| Compound | Symmetry | Functional | Remark | HV (empirical estimate) [GPa] | Longitudinal sound velocity vl (polycrystalline) [km/s] | Shear sound speed (polycrystalline) [km/s] | Elastic Debye temperature θD [K] | experimental value |
|---|---|---|---|---|---|---|---|---|
| zinc-blende GaSb | F-43m | DFT (PBE) | - | 4.280 | 3.951 | 2.314 | 245.8 | Knoop hardness = 448 kgf/mm² (single crystal), longitudinal speed of sound = 4.3 km/s, transverse speed of sound = 2.52 km/s, Debye temperature = 266 K (referred to 0 K) |
| Si | Ia-3 | DFT (PBE) | doubtful | 9.419 | 8.122 | 4.965 | 617.9 | Debye temperature = 517 K (polycrystal, calorimetric, low-temperature heat capacity); Si (Fd-3m): Vickers hardness = 12 GPa, longitudinal speed of sound = 8.4 km/s (298 K), transverse speed of sound = 5.35 km/s (298 K, isotropic average from elastic moduli) |
| GaAs | - | GFN1-xTB (tight binding) | - | 4.425 | 4.367 | 2.425 | 278.4 | Knoop hardness = 731 kgf/mm², or 7.17 GPa (298 K), longitudinal speed of sound = 5.09 km/s (298 K), transverse speed of sound = 3.35 km/s (single crystal, 300 K, piezoelectrically active shear mode), Debye temperature = 340 K (zincblende) |
| GaP | - | MACE-MPA-0 (machine-learned potential) | - | 6.224 | 5.810 | 3.209 | 386.6 | Knoop hardness = 8.24 GPa, longitudinal speed of sound = 6.32 km/s (298 K), transverse speed of sound = 3.75 km/s, Debye temperature = 450 K (zincblende) |
| gray tin (Sn) | - | DFT (PBEsol) | - | 3.175 | 3.482 | 1.927 | 195.7 | Debye temperature = 210 K (gray, calorimetric, low-temperature limit); Sn (I41/amd): Vickers hardness = 0.05 GPa, transverse speed of sound = 1.61 km/s; Sn (phase not stated): longitudinal speed of sound = 3.32 km/s (plate (bulk) velocity) |
| InSb | - | DFT (PBEsol) | - | 3.035 | 3.500 | 1.884 | 192.0 | Vickers hardness = 220 kgf/mm² (sphalerite, square pyramid, H50), longitudinal speed of sound = 3.8 km/s, transverse speed of sound = 1.91 km/s (293 K), Debye temperature = 202.5 K (zincblende, from elastic constants, referred to 0 K) |
| In₄PN₃ | P-43m | DFT (PBEsol) | doubtful | 6.039 | 5.107 | 2.531 | 324.6 | - |
| Ge | - | Tersoff (force field) | - | 8.765 | 5.361 | 3.300 | 383.3 | microindentation hardness = 800 kgf/mm² (single crystal), longitudinal speed of sound = 5.41 km/s, transverse speed of sound = 3.1 km/s (293 K), Debye temperature = 374 K (compiled low-temperature limit) |